compound & symmetry & case & functional & volume [Å³ per atom] & measured \\
\hline
Ga$_6$NP$_5$ & No. 21 & - & DFT-PBEsol & 18.7 & - \\
SnGeC$_3$ & No. 160 & - & MACE-MPA-0 (machine-learned potential) & 12.7 & - \\
CuAu-ordered InGaP2 & P-4m2 & - & SevenNet-l3i5 (machine-learned potential) & 23.5 & - \\
YGa2N3 & Cm & at 2.5 GPa & PET-OMAD-S (machine-learned potential) & 13.2 & - \\
tetragonal perovskite SRO & No. 140 & under biaxial strain of +0.8% in the (001) plane & DFT-PBEsol & 12.0 & unstrained SrRuO3 (Pnma): volume 12.08 Å³/atom (diffraction) \\
ordered CdSe$_{0.25}$Te$_{0.75}$ & No. 6 & - & DFT-PBEsol & 32.6 & - \\
BaSrTi2O6 & Fm-3m & +1.5% biaxial strain in the (111) plane & rigid-ion Morse (force field) & 12.8 & - \\
MoPt$_5$ & No. 8 & - & DFT-PBEsol & 15.2 & - \\